DFT results

W3Mo5N8 (Pm, #6) was studied in r2SCAN, where its atomic volume equals 10.0 Å^3/atom.
Within r2SCAN, Ta2NbCo9 (P-3m1) (at 10 GPa) is found to have an atomic volume of 11.3 Å^3/atom.
HfCrAl (Pm, #6) was studied in PBE, where its atomic volume equals 16.2 Å^3/atom.
Measurements on unstrained Na2In2GeS6 (Cc) find a volume of 25.07 Å³/atom (293 K, diffraction). Na2In2GeS6 (Cc, #9) (uniaxial strain ∥ [100]: +0.75%) was studied in PBE, where its atomic volume equals 26.7 Å^3/atom.
NiAs2O4 (P4_2/mbc, #135) was studied in CHGNet 0.3.0 (machine-learned potential), where its atomic volume equals 14.6 Å^3/atom.
AgMnTlO3 (Pnma, #62) was studied in PBE+U, where its atomic volume equals 17.8 Å^3/atom.
Al6PAs5 (P3m1, #156) was studied in r2SCAN, where its atomic volume equals 22.5 Å^3/atom.
LuGaO3 (P63/mmc) (-3.6% uniaxial strain along [1-100]) was studied in PBEsol, where its atomic volume equals 11.6 Å^3/atom.
TaNb3As2P2 (Cm, #8) (-1% isotropic strain within the (001) plane) was studied in PBEsol, where its atomic volume equals 16.1 Å^3/atom.
NbSnS2Se2 (P3m1, #156) was studied in rev-vdW-DF2, where its atomic volume equals 22.4 Å^3/atom.
When unstrained NaH (Fm-3m) is measured, the volume is 14.53 Å³/atom (diffraction). Within SevenNet-0 (machine-learned potential), B1 NaH (+0.5% isotropic strain within the (001) plane) is found to have an atomic volume of 14.1 Å^3/atom.
Within SevenNet-0 (machine-learned potential), MgZn2O3 (P3m1, #156) is found to have an atomic volume of 12.3 Å^3/atom.
Zn2Cd2SSeTe2 (Pmm2) was studied in PBE, where its atomic volume equals 28.6 Å^3/atom.
Within r2SCAN+rVV10, Al3PAsSb (Imm2, #44) is found to have an atomic volume of 23.9 Å^3/atom.
HfSnO4 (Pmn2_1, #31) (pressure: 2 GPa) was studied in PET-OMat-S (machine-learned potential), where its atomic volume equals 12.5 Å^3/atom.
As measured, unstrained CsAgF3 (I4/mcm) has a volume of 17.94 Å³/atom (diffraction). tetragonal perovskite CsAgF3 (+1.5% isotropic strain within the (001) plane) was studied in PBE, where its atomic volume equals 19.4 Å^3/atom.
Within r2SCAN, Sr2TiMoO6 (I4/m, #87) (remark: doubtful) is found to have an atomic volume of 12.3 Å^3/atom.
SbNbS4 (I-4, #82) was studied in PBEsol, where its atomic volume equals 27.7 Å^3/atom.
Li2BrCl (Fd-3m, #227) was studied in r2SCAN, where its atomic volume equals 18.4 Å^3/atom.
VTaO4 (Cmmm, #65) (+0.5% isotropic strain within the (100) plane) was studied in PET-OMat-S (machine-learned potential), where its atomic volume equals 11.6 Å^3/atom.
In the lab, unstrained Mg2SiO4 (Fd-3m) shows a volume of 9.36 Å³/atom (diffraction). Within MACE-MPA-0+D3(BJ) (machine-learned potential), Mg2SiO4 (Fd-3m, #227) (uniaxial strain ∥ [110]: -1.6%) is found to have an atomic volume of 9.4 Å^3/atom.
Experimentally, Ti (P63/mmc) has a volume of 17.66 Å³/atom (diffraction). Ti (Fm-3m) was studied in SCAN, where its atomic volume equals 17.1 Å^3/atom.
Within revPBE, Hg4S3Te (Cm, #8) is found to have an atomic volume of 30.3 Å^3/atom.
Na2SrSiS4 (I-42m, #121) was studied in r2SCAN, where its atomic volume equals 23.4 Å^3/atom.
Hg2STe (P3m1, #156) (+1% isotropic strain within the (0001) plane) was studied in r2SCAN, where its atomic volume equals 31.1 Å^3/atom.
Within PBE, B2 TiZn is found to have an atomic volume of 15.6 Å^3/atom.
Within PET-MAD-S 1.6+D3(BJ) (machine-learned potential), Hf2SSe3 (P-3m1) (P-3m1 order with 25% unlike pairs) is found to have an atomic volume of 24.4 Å^3/atom.
Within r2SCAN, ZrTi3O8 (C222, #21) is found to have an atomic volume of 12.2 Å^3/atom.
Within PBE, SmNi9Pb2 (I4_1/amd, #141) is found to have an atomic volume of 14.7 Å^3/atom.
In3AlB2N6 (Cm) was studied in r2SCAN, where its atomic volume equals 11.1 Å^3/atom.
ScNbPS2 (R3m, #160) (-0.5% isotropic strain within the (0001) plane) was studied in PBE+D3(BJ), where its atomic volume equals 18.4 Å^3/atom.
Within PBEsol, Ag2GeTe3 (Cc, #9) is found to have an atomic volume of 30.2 Å^3/atom.